Sr2BN2Cl (Pnma): theory against experiment

Volume. Calculations give 19.67 Å³/atom with r2SCAN+rVV10 and 19.95 Å³/atom with DFT-r2SCAN. Measurements give 19.73 Å³/atom (diffraction) and 19.87 Å³/atom (diffraction).